{"formula": "ScPt3", "sg": "R-3m", "xc": "r2SCAN", "formation energy [eV/atom]": -1.08, "measured": "ScPt3 (Pm-3m): formation enthalpy -0.98 eV/atom"}
{"formula": "Cs3Ga3Te2S4", "sg": "C2/c", "xc": "r2SCAN", "formation energy [eV/atom]": -1.11}
{"formula": "Hf2CuZnGe2", "sg": "P42/mmc, #131", "xc": "r2SCAN", "formation energy [eV/atom]": -0.53}
{"formula": "Ta2S", "sg": "P4/ncc, #130", "xc": "r2SCAN+rVV10", "formation energy [eV/atom]": -0.67}
{"formula": "MoO3 (molybdenum trioxide)", "sg": "P212121, #19", "xc": "r2SCAN+U", "formation energy [eV/atom]": -1.88, "measured": "MoO3 (orthorhombic MoO3 type, Pnma): formation enthalpy -180.3 kcal/mol (298 K)"}
{"formula": "Na3CuSc2In2S8", "sg": "P2/m", "xc": "r2SCAN+rVV10", "formation energy [eV/atom]": -1.44}
{"formula": "Hf2Si2AsTe", "sg": "Pmma, #51", "xc": "r2SCAN", "formation energy [eV/atom]": -0.72}
{"formula": "ZnInGaSnAs2P2", "sg": "P1", "xc": "r2SCAN+rVV10", "formation energy [eV/atom]": -0.33}
{"formula": "Ra2PO2N2H", "sg": "P212121", "xc": "r2SCAN+D4", "formation energy [eV/atom]": -1.83}
{"formula": "Li2ZnMo2O8", "sg": "R3, #146", "xc": "r2SCAN+U", "formation energy [eV/atom]": -2.04}
{"formula": "Li2NdAlO4", "sg": "I-42m, #121", "xc": "HSE06", "formation energy [eV/atom]": -2.84}
{"formula": "Hg10CdRuSe4S8", "sg": "P1", "case": "no spin", "xc": "r2SCAN+rVV10", "formation energy [eV/atom]": -0.19}
{"formula": "LiCuAl2Se4", "sg": "I-4, #82", "xc": "r2SCAN+rVV10", "formation energy [eV/atom]": -0.99}
{"formula": "Ba3Y2MoO9", "sg": "Immm, #71", "xc": "r2SCAN", "formation energy [eV/atom]": -3.17}
{"formula": "NaNi2AlO6", "sg": "P2/m", "xc": "r2SCAN+U+rVV10", "formation energy [eV/atom]": -1.59}
{"formula": "BeGaAsTe", "sg": "I212121, #24", "xc": "r2SCAN+rVV10", "formation energy [eV/atom]": -0.39}